First-principles data

Q: What does LDA give for Ge2SSe (space group R-3m)?
A: The K0 is 74 GPa.

Q: What does PBE give for O4 Si1 Zr1 (space group P2/c)?
A: The smallest first-neighbour distance of oxygen is 1.773 angstrom and the longest O–X distance (X = first-shell neighbor) is 1.795 angstrom.

Task: estimate the PBEsol result for Si6 Ta2 Ti1 (space group C222) (-3% uniaxial strain along [010]).
Answer: average volume per atom 14 Å3/atom

Task: estimate the HSE06@PBE result for As1 F1 Mg1 Zn1 (space group P3m1) (at 2 GPa).
Answer: theoretical min. direct gap 2.006 eV

Task: estimate the GW (G₀W₀@PBE) result for trigonal Te (space group P3121) (+2% biaxial strain in the (0001) plane, other dimensions held).
Answer: theoretical VBM–CBM gap 0.6 eV
As measured, unstrained Te (P3221) has a band gap of 0.33 eV.

Q: What does PBEsol give for NaNbS2 (space group P63/mmc) (-3% biaxial strain in the (11-20) plane)?
A: The average volume per atom is 17 Å3/atom.
As measured, unstrained NaNbS2 (P63/mmc) has a volume of 17.81 Å³/atom (diffraction).

Task: estimate the PBEsol result for N5 Ta3 W2 (space group Amm2).
Answer: E_f -0.9 eV/atom

Task: estimate the PBEsol+U result for Mg2TiSiO6 (space group R3) (remark: doubtful).
Answer: mh* (harmonic average over directions) 1.671 m_0

Q: What does HSE06@PBE give for KH2PO3Te (space group Cm)?
A: The theoretical min. direct gap is 4.099 eV.

Q: What does PBE+D3(BJ) give for Au1 F4 Ga1 (space group Cmmm)?
A: The average volume per atom is 15 Å3/atom.

Task: estimate the r2SCAN+rVV10 result for Na1 Te2 Tl1 (space group I-4m2) (remark: doubtful).
Answer: near-Fermi-level density of states (DOS, window half-width ≈ 0.2 eV) 0.334 states/eV per atom and average Fermi velocity 9.859 10⁵ m/s

Q: What does HSE06 give for PbSnO3 (space group P4mm)?
A: The theoretical VBM–CBM gap is 2.0 eV.
In experiments on PbSnO3 (Fd-3m), the band gap is 2.8 eV (powder, UV-vis diffuse reflectance).